Calculated properties

Measurements on Au (Fm-3m) find a volume of 16.88 Å³/atom (293 K, diffraction). Au [Im-3m] was studied in PBEsol, where its volume equals 17.0 Å^3/atom.
Si₂GeO₆ [No. 21] (-2% biaxial strain parallel to (001)) was studied in rigid-ion Morse (force field), where its volume equals 14.6 Å^3/atom.
GeSi₂N₄ [No. 6] (P = 10 GPa) was studied in PBEsol, where its volume equals 10.6 Å^3/atom.
GeSi₅ [No. 156] was studied in PBEsol, where its volume equals 20.4 Å^3/atom.